First-principles data

| crystal | symmetry | method | calculated bandgap energy [eV] | experiment |
|---|---|---|---|---|
| FeCmTeO6 | P-31c | DFT-HSE06 | 3.58 | - |
| RuAsP | Pmn21 | DFT-HSE06 | 1.00 | RuAsP (phase not stated): optical gap 0.8 eV (298 K, approximate, sintered powder, diffuse reflectance) |
| Ba3Ag2In3 | C2/m | DFT-r2SCAN | 0.00 | - |
| PuCuBaSe3 | Cmcm | DFT-HSE06 | 1.29 | - |
| NpNbO4 | C2/c | DFT-HSE06 | 1.74 | - |
| NbLi5O5 | C2/c | DFT-HSE06 | 5.54 | - |
| Ca2Si9B36C | Cm | DFT-HSE06 | 0.00 | - |
| Al15Ga4AuLa5 | I4mm | DFT-r2SCAN | 0.00 | - |
| Cu3Ni2Ca | P6/mmm | DFT-r2SCAN | 0.00 | - |
| hexagonal La2O2S | - | GW (G0W0@r2SCAN) | 4.68 | - |
| GaGdO3 | R-3c | DFT-HSE06 | 5.84 | - |
| P | C2/m | DFT-HSE06 | 3.37 | P (orthorhombic black phosphorus (A17), Cmce): band gap 0.35 eV |
| TlAgV2O6 | C2/c | DFT-HSE06 | 3.57 | - |
| Ag3CaF6 | Cmmm | DFT-r2SCAN | 0.46 | - |
| IrPdAgO6 | P-31c | DFT-HSE06 | 0.00 | - |
| Bi2Ni3 | Ibam | DFT-HSE06 | 0.00 | - |
| VTaMg2O6 | R3 | r2SCAN+U | 1.59 | - |
| IrRh3Nb12 | Pmmm | DFT-r2SCAN | 0.00 | - |
| MnBO3 | C2/c | GW (G0W0@r2SCAN) | 1.57 | - |
| Al2TeO6 | Pnnm | DFT-HSE06 | 5.02 | - |
| MoTl2KF6 | Fm-3m | DFT-HSE06 | 2.33 | - |
| Ga4InIr3Ca2 | P-4m2 | DFT-r2SCAN | 0.00 | - |
| InNi5As | P4/mmm | DFT-HSE06 | 0.00 | - |
| Ca3Sr2Si4 | P21/c | DFT-r2SCAN | 0.00 | - |